Simulation summary

At the DFT-PBEsol level, hexagonal Hf₂AlN (space group No. 194) (cell parameters taken from Ti₂AlN) shows a theoretical band gap of 0.00 eV.
According to DFT (r2SCAN), tetragonal Zr₄CN₂ (space group No. 119) has a theoretical band gap of 0.00 eV.
At the DFT (r2SCAN) level, monoclinic Ge₆S₂Te₃Se (space group No. 8) (remark: doubtful: it relaxed to a cell whose proportions differ from the given one's by over 8%) shows a theoretical band gap of 0.48 eV.
At the hybrid DFT (HSE06) level, Ba2Cd3AgGe4 (space group C222) shows a theoretical band gap of 0.00 eV.
At the DFT (LDA) level, hexagonal LaAl₃C₃ (space group No. 194) shows a theoretical band gap of 0.00 eV.
According to hybrid DFT (HSE06), orthorhombic W₃Rh₅ (space group No. 38) (under an applied pressure of 1.5 GPa) has a theoretical band gap of 0.00 eV.
At the RS-DDH level, monoclinic indium tantalate (space group No. 12) (+0.75% uniaxial strain parallel to [010]) shows a theoretical band gap of 5.97 eV.
At the r2SCAN-L level, tetragonal Hf₂PdIn (space group No. 123) shows a theoretical band gap of 0.00 eV.
According to hybrid DFT (HSE06), Mg2Hg3Zn3Te8 (space group P3m1) has a theoretical band gap of 0.91 eV.
According to rev-vdW-DF2, hexagonal titanium monosulfide (space group No. 187) has a theoretical band gap of 0.00 eV.
At the DFT (LDA) level, orthorhombic ordered Ta₀.₅Nb₀.₅P (space group No. 25) shows a theoretical band gap of 0.00 eV.
At the DD-PBE0 level, BaSrMgAs2 (space group Cmc21) shows a theoretical band gap of 1.60 eV.
According to optB86b-vdW, tetragonal BaMgCu (space group No. 129) (cell parameters taken from BaMgAu) has a theoretical band gap of 0.00 eV.
At the DFT (r2SCAN) level, BaIrGe (space group P4/nmm) (+1.5% biaxial strain in the (001) plane) (remark: doubtful: it relaxed to a cell whose proportions differ from the given one's by over 8%) shows a theoretical band gap of 0.00 eV.
According to hybrid DFT (HSE06), tetragonal ordered Cd₀.₂₅Zn₀.₇₅O (space group No. 115) has a theoretical band gap of 1.81 eV. When Cd0.25Zn0.75O (alloy, P63mc) is measured, the band gap is 2.46 eV (film, near-band-edge luminescence).
At the hybrid DFT (HSE06) level, rhombohedral Ca₂MgGa₃ (space group No. 166) (cell parameters taken from Ca₂MgAl₃) shows a theoretical band gap of 0.00 eV.
According to hybrid DFT (HSE06), scheelite strontium tungstate (space group No. 88) has a theoretical band gap of 6.01 eV.
At the DD-RSH-CAM level, AlInF4 (space group C2/c) shows a theoretical band gap of 4.13 eV.
At the DSH level, KScS2 (space group P-3m1) shows a theoretical band gap of 3.68 eV.
At the DD-r2SCANH level, tetragonal ordered SrS₀.₂Se₀.₈ (space group No. 139) (under an applied pressure of 1 GPa) shows a theoretical band gap of 3.83 eV.
At the hybrid DFT (HSE06) level, orthorhombic PtCuPSe₂ (space group No. 36) (remark: doubtful) shows a theoretical band gap of 0.31 eV.
According to r2SCAN+SOC, tetragonal Ta₂CO (space group No. 123) has a theoretical band gap of 0.00 eV.
At the LC-ωPBE level, rhombohedral strontium zinc oxide (space group No. 166) shows a theoretical band gap of 9.20 eV. In the lab, SrZnO2 (Pnma) shows a band gap of 3.95 eV (nanostructure, optical absorption edge).
According to M08-SO, rutile SnO2 (space group P42/mnm) (+3% biaxial strain in the (100) plane) has a theoretical band gap of 5.75 eV. As measured, unstrained SnO2 (P42/mnm) has a band gap of 3.6 eV (bulk).